Simulation summary

Compound	observed	Method	low-frequency dielectric constant
wolframite-type MgMoO4	MgMoO4 (C2/m): static permittivity = 7 (polycrystal, microwave measurement)	r2SCAN	14